GaAl3P3As(11-20) slab [R3m, no. 160], thickness t = 9.7 Å / DFT-HSE06 / ionization potential: 5.96 eV
rock-salt burnt lime(110) slab [Fm-3m, no. 225], thickness t = 13.7 Å / PBE+D3(BJ) / ionization potential: 3.65 eV
B33 ZrNi [Cmcm], (001) surface, 8.1 Å film / DFT-PBE / surface energy: 1.86 J/m²
orthorhombic-II zirconium(IV) oxide(001) slab, thickness t = 12.9 Å / DFT-PBEsol / electron affinity: 4.28 eV [experiment: ZrO2 (phase not stated): electron affinity 2.5 eV]
Ba2IrO4 [I4/mmm, no. 139] / DFT (LDA) / lattice constant a: 3.945 Å / lattice constant c: 13.06 Å [experiment: a = 4.03, c = 13.333 Å (K2NiF4-type layered perovskite, tetragonal)]
Si9C [R3m, no. 160], neutral vacancy on the silicon sublattice (V_Si) (site 8 of 9), supercell size: 40 atoms / GFN1-xTB (tight binding) / density of states within about 0.4 eV of the Fermi level: 0.231 states/eV per atom
MgCdTe2 [P3m1], (11-20) surface, 6.9 Å film / DFT-PBEsol / ionization potential: 5.64 eV
molybdenum diarsenide(100) slab [C2/m, no. 12], thickness t = 3.9 Å / PET-OMAD-S (machine-learned potential) / surface energy: 1.33 J/m²
BeGeAs2(11-20) slab [R3m, no. 160], thickness t = 9.7 Å / RPBE / ionization potential: 4.93 eV
BiSbTe3 [R3m, no. 160], free-standing 2D crystal, 3L / PBE+D3 (remark: doubtful) / electron affinity: 4.50 eV
WMoS3Se [P3m1, no. 156], iron replacing molybdenum (Fe_Mo), substitution level 1/4 / r²SCAN+D3(BJ) / substitution energy: 3.24 eV
TiGeSi(110) slab [F222, no. 22], thickness t = 6.4 Å / PET-OMAD-S (machine-learned potential) / surface energy: 1.83 J/m²